BaAg2SnGe (I4mm); PBEsol; volume 24.0 Å³ per atom
PbIBr (Pnma); rev-vdW-DF2; volume 33.8 Å³ per atom
PdSi2As2 (P21/c); PBEsol; volume 18.1 Å³ per atom
CoF4Mn (R-3m, #166); r²SCAN+U; volume 10.9 Å³ per atom
Cs2BiReO6 (R3m); r²SCAN; volume 17.3 Å³ per atom
AgIn3K2Se6 (C2/c, #15); r²SCAN+rVV10; volume 29.9 Å³ per atom [measured: volume = 29.69 Å³/atom (293 K, diffraction)]
Mo3O8Zn2 (R3m, #160); r²SCAN; volume 11.6 Å³ per atom [measured: Mo3O8Zn2 (P63mc): volume = 11.03 Å³/atom (293 K, diffraction)]
CsSbZn (P63/mmc, #194); r²SCAN+rVV10; volume 35.6 Å³ per atom
LiMnSe2 (P-3m1, #164); r²SCAN; volume 19.0 Å³ per atom
HfGeTe3Se (P21/m); r²SCAN; volume 31.4 Å³ per atom
rock-salt lithium chloride; r²SCAN+rVV10; volume 16.4 Å³ per atom [measured: volume = 17.00 Å³/atom (diffraction)]
CN3Ta (R-3c, #167); HSE06; volume 9.6 Å³ per atom
Lu2PdPt (Fm-3m, #225); r²SCAN; volume 19.8 Å³ per atom
Be2NdPt3 (P6/mmm, #191); r²SCAN+rVV10; volume 15.2 Å³ per atom
Cs2PbGeBr6 (P-3m1); r²SCAN+rVV10; volume 36.6 Å³ per atom
GaMg3Sr (P4/nmm, #129); PBEsol; volume 25.1 Å³ per atom